DFT results

compound	symmetry	system	method	remark	highest zone-center phonon frequency [cm-1]	measured
GaCl₃	R3̄	at 3 gigapascals	rVV10	without LO-TO splitting	308	-
chalcopyrite CdSnP2	I-42d	+6.75% shear strain between [001] and [100]	MACE-MPA-0 (machine-learned potential)	without LO-TO splitting	317	-
B₂NAs	P4̄m2	+1.6% strain applied along the [001] axis	DFT-PBEsol	without LO-TO splitting	827	-
PbSiTeO₆	P312	-	SevenNet-0 (machine-learned potential)	without LO-TO splitting	693	-
ordered In₀.₅Al₀.₅P₀.₅Sb₀.₅	P222₁	-	DFT-r2SCAN	without LO-TO splitting	369	-
BiZnCsF₆	P312	-	DFT-r2SCAN	without LO-TO splitting	436	-
Pt₂PdFe	P4/mmm	-1.5% strain applied along the [110] axis	DFT-HSE06	without LO-TO splitting	222	-
ordered Ga₀.₅Al₁.₅PBi	R3m	-	SG4	without LO-TO splitting	417	-
Mg₂SiO₄	Cmc2₁	at 20 gigapascals	DFT-PBEsol	without LO-TO splitting	956	Mg2SiO4 (spinel, Fd-3m) at ambient pressure: highest zone-centre phonon 837 cm⁻¹ (powder, micro-Raman)
ordered InAsS₀.₅Te₂.₅	R3m	-	rVV10	without LO-TO splitting	208	-
Cd3ZnS3Te	P3m1	+3% biaxial strain in the (0001) plane	DFT-PBEsol	without LO-TO splitting	309	-
ZnBaOTe	P6₃mc	-	PET-OMAD-S (machine-learned potential)	without LO-TO splitting	545	-
SrPbP	P4/nmm	-	HSE12s	without LO-TO splitting	334	-
In₄Sc₃Lu	I4/mmm	-	DFT-r2SCAN	without LO-TO splitting	235	-
Al₃AuRu₂	Cmmm	-	SevenNet-l3i5 (machine-learned potential)	without LO-TO splitting	352	-
Ni₂Ti	Fd3̄m	-0.8% strain applied along the [001] axis	DFT-PBEsol	without LO-TO splitting	423	-